Computed values

| compound | symmetry | system | theory | remark | volume [Å³/atom] | experiment |
|---|---|---|---|---|---|---|
| ordered Zn<sub>0.25</sub>Hg<sub>0.75</sub>Te<sub>0.25</sub>Se<sub>0.75</sub> | Cm, monoclinic | - | Stillinger-Weber (force field) | - | 28.1 | - |
| TiB | Pnma, orthorhombic | - | DFT (r2SCAN) | - | 10.6 | volume = 10.67 Å³/atom (diffraction) |
| SrAl<sub>2</sub>Te<sub>4</sub> | I422, tetragonal | -1.5% biaxial strain parallel to (001) | WC | - | 31.5 | - |
| SrAuLiSi<sub>2</sub> | I-4m2, tetragonal | - | DFT (r2SCAN) | - | 19.4 | - |
| Bi2O2Te | I4/mmm | - | TPSS | - | 20.3 | - |
| ordered Zn<sub>1.5</sub>Cd<sub>0.5</sub>OS | C2, monoclinic | - | DFT (r2SCAN) | - | 16.3 | - |
| PdNi<sub>2</sub>ZnCd<sub>2</sub> | I4mm, tetragonal | - | DFT (PBEsol) | - | 14.2 | - |
| Ta<sub>3</sub>Pt<sub>4</sub> | I4/mmm, tetragonal | - | MACE-MPA-0 (machine-learned potential) | - | 16.6 | - |
| Ca<sub>2</sub>Al<sub>2</sub>Se<sub>5</sub> | P-3m1, trigonal | +1% biaxial strain parallel to (0001) | HSE06+D3 | - | 26.3 | - |
| Hf3C | Immm | - | DFT (r2SCAN) | - | 18.3 | - |
| ordered In<sub>0.2</sub>Ga<sub>0.2</sub>Al<sub>0.6</sub>P | Imm2, orthorhombic | -0.5% biaxial strain parallel to (001) | MACE-MPA-0+D3(BJ) (machine-learned potential) | - | 21.2 | - |
| La4Au3Zn | P4/mmm | at 8 GPa | r²SCAN+SOC | - | 24.1 | - |
| HfZrMo4 | F-43m | - | DFT (r2SCAN) | - | 18.1 | - |
| Sc3HfZr2Ni6 | C2/m | +2% biaxial strain in the (001) plane | HISS | - | 16.2 | - |
| BeO | P42/mnm | +1% uniaxial strain along [001] | Tersoff (force field) | - | 8.0 | unstrained BeO (P42/mnm): volume = 6.97 Å³/atom (diffraction) |
| ordered Si<sub>0.75</sub>Ge<sub>0.25</sub>Cl<sub>2</sub> | Pm, monoclinic | - | HSE06+D3 | - | 29.8 | - |
| ZnCdO4 | P21/c | - | MACE-MPA-0 (machine-learned potential) | - | 11.5 | - |
| cubic CaSiO<sub>3</sub> perovskite | Pm-3m, cubic | - | DFT (LDA) | - | 8.8 | CaSiO3 (P-1): volume = 12.56 Å³/atom (diffraction) |
| ordered YSc<sub>0.5</sub>In<sub>0.5</sub>N<sub>2</sub> | I4/mmm, tetragonal | 9 GPa | PET-OMAD-S (machine-learned potential) | - | 12.6 | - |
| HgMn3Se3Te | P3m1 | - | r²SCAN+rVV10 | not the ground state | 27.6 | - |
| MoP<sub>2</sub> | Cmc2<sub>1</sub>, orthorhombic | -1.5% axial strain in the [100] direction | DFT (r2SCAN) | - | 14.6 | - |
| Al<sub>6</sub>P<sub>3</sub>AsSb<sub>2</sub> | P3m1, trigonal | +1% axial strain in the [0001] direction | DFT (PBEsol) | - | 23.7 | - |
| Ca2Os2Si2C | C2/m | - | DFT (r2SCAN) | - | 17.4 | - |
| B2 CoAl | Pm-3m | - | PET-MAD-S 1.6 (machine-learned potential) | - | 11.2 | - |